DFT results

Formula  Space group  Case  Method  Remark  Result  experiment
trigonal sodium strontium copper fluoride NaSrCuF6  P312, trigonal  neutral missing F atom, 27-atom cell  HSE06 hybrid DFT  doubtful  computed widest band gap in the vicinity of the Fermi level 2.733 eV  -
orthorhombic Ba3 Br1 In1 Se4  Fmmm, orthorhombic  I substituting for Br, 1 in 4  DD-r2SCANH  -  computed widest band gap in the vicinity of the Fermi level 3.782 eV; computed energy gap between occupied and unoccupied states 3.782 eV  -
tetragonal beryllium mercury zinc telluride BeHgZn2Te4  I-4, tetragonal  neutral Cu in an interstitial position, 32-atom cell  HSE06 hybrid DFT  -  computed widest band gap in the vicinity of the Fermi level 1.408 eV; computed energy gap between occupied and unoccupied states 0.000 eV  -
monoclinic In4 S3 Se3  Cm, monoclinic  P substituting for Se (site 2 of 3), 1 in 9  HSE06 hybrid DFT  doubtful  computed widest band gap in the vicinity of the Fermi level 1.001 eV  -
orthorhombic barium lead hafnium oxide BaPbHf2O6  Pmm2, orthorhombic  N substituting for O (site 4 of 4), 16.7% N  r2SCAN meta-GGA  -  computed widest band gap in the vicinity of the Fermi level 1.442 eV; computed energy gap between occupied and unoccupied states 0.000 eV  -
monoclinic Au1 O1 Sc1 Se1  P21, monoclinic  -  mBEEF  -  computed widest band gap in the vicinity of the Fermi level 1.632 eV; computed energy gap between occupied and unoccupied states 1.632 eV  -
rhombohedral GaS (gallium monosulfide)  R-3m, rhombohedral  Pb substituting for S, 1 in 14  r2SCAN+D3(BJ)  doubtful  computed widest band gap in the vicinity of the Fermi level 0.316 eV  GaS (3-layer polytype, R-3m): band gap 2.55 eV (film, room-temperature photoluminescence)
rhombohedral KICl2 (potassium iododichloride)  R-3m, rhombohedral  -  HSE06 hybrid DFT  -  computed widest band gap in the vicinity of the Fermi level 3.262 eV; computed energy gap between occupied and unoccupied states 3.262 eV  -